Task: estimate the DFT (r2SCAN) result for NbTi3Si2Ge2 (space group Pmmm) (+2% strain applied along the [001] axis).
Answer: electronic DOS in a window of about ±0.2 eV centered on the Fermi energy 0.560 states/eV per atom, strain energy E_s 2.958 meV/atom and σ_uniaxial (tensile > 0) 2.754 GPa

Q: What does WC give for GaAlPSb (space group P3m1)?
A: The lowest optical phonon frequency at Γ (imaginary shown as negative) is 49.51 cm⁻¹.

Q: What does DFT (r2SCAN) give for MgLa2O4 (space group I4/mmm)?
A: The calculated min. direct gap is 3.000 eV.

Task: estimate the DFT (PBE) result for murdochite-type Ni6MnO8 (-1.5% [110] uniaxial strain, lateral dimensions fixed) (remark: not the ground state).
Answer: calculated energy band gap 0.0 eV

Task: estimate the PET-OMat-S (machine-learned potential) result for Hg3S2Se (space group P3m1).
Answer: bulk elastic modulus 46 GPa

Task: estimate the DFT (PBE) result for fcc Ca.
Answer: electronic DOS in a window of about ±0.2 eV centered on the Fermi energy 1.309 states/eV per atom

Q: What does DFT (PBEsol) give for Ru2GeO (space group P-6m2)?
A: The formation energy from the elements is 0.0 eV per atom.

Q: What does SCAN give for Al3P3N8 (space group P-6) (at 15 GPa)?
A: The calculated min. direct gap is 0.999 eV.

Q: What does bond-order (force field) give for Cd3SeTe2 (space group I-4m2) (-0.8% equibiaxial strain in (001))?
A: The average volume per atom is 32 A^3/atom.

Q: What does DFT (PBE) give for SmMnCo3B (space group P6/mmm)?
A: The a-axis lattice constant is 5.107 Å and the cell parameter along the c axis is 6.816 Å.

Task: estimate the AM05 result for NbWCo6 (space group P-6m2) (remark: doubtful: it includes the strain energy of another functional's geometry).
Answer: formation energy from the elements -0.2 eV per atom

Q: What does PBE+U give for MnCu2O3 (space group Pmmn)?
A: The magnetization M is 0.0 μB/atom.

Q: What does DFT (PBEsol) give for Hf2CN (space group R-3m) (+1% equibiaxial strain in (0001))?
A: The out-of-plane strain normal to (0001) is -0.624 %.

Task: estimate the HSE06@PBE result for GaBNP (space group P-6m2) (under biaxial strain of +2.4% in the (0001) plane, other dimensions fixed).
Answer: calculated min. direct gap 0.892 eV

Q: What does DFT (PBEsol) give for In3Al3PAs5 (space group Cm) (-1.5% uniaxial strain along [001])?
A: The a-axis lattice constant is 18.11 Å, the lattice parameter b is 4.140 Å, the cell parameter along the c axis is 8.135 Å, the theoretical density is 4.643 g/cc, the mean NN distance is 2.482 Å and the shortest In–neighbor distance in the first coordination shell is 2.563 Å.

Task: estimate the DFT (LDA) result for Sc2AlN3 (space group P-3m1).
Answer: average volume per atom 10 A^3/atom

Q: What does MACE-MPA-0 (machine-learned potential) give for Hf3Nb2 (space group P3m1)?
A: The formation energy from the elements is 0.2 eV per atom.

Task: estimate the DFT (PBE) result for Pb3ZrTi2O9 (space group Pm) (-0.8% equibiaxial strain in (010)).
Answer: strain energy E_s 0.851 meV/atom and mean in-plane normal stress in the tension-positive convention -0.975 GPa

Task: estimate the DFT (PBE) result for PbTiO2S (space group P4mm) (remark: doubtful).
Answer: CBM effective mass 0.89 m_e

Task: estimate the PBE+D3(BJ) result for Au7In3 (space group C2).
Answer: electronic DOS in a window of about ±0.2 eV centered on the Fermi energy 0.281 states/eV per atom

Task: estimate the DFT (PBEsol) result for Na4Br3Cl (space group Pm-3m) (at 0.5 GPa).
Answer: lowest optical phonon frequency at Γ (imaginary shown as negative) 53.96 cm⁻¹, mean electronic dielectric constant ε_∞ 2.864, direction-averaged n(0) 1.692 and extraordinary minus ordinary refractive index 0.000

Q: What does hybrid DFT (HSE06) give for double perovskite Cs2AgInBr6 (space group Fm-3m)?
A: The calculated energy band gap is 1.4 eV.
Experimentally, it has an optical gap of 2.36 eV (powder, diffuse reflectance).

Q: What does DFT (PBEsol) give for Pb2ZrSnO6 (space group Fm-3m)?
A: The CBM effective mass is 0.27 m_e.

Task: estimate the HSE06@PBE result for KNaO (space group F-43m) (at 10 GPa).
Answer: calculated energy band gap 3.8 eV